Computed values

According to PET-OMat-S (machine-learned potential), fergusonite lutetium tantalate in C2/c has a volume of 12.0 Å³ per atom. Experimentally, LuTaO4 (P2/c) has a volume of 11.92 Å³/atom (diffraction).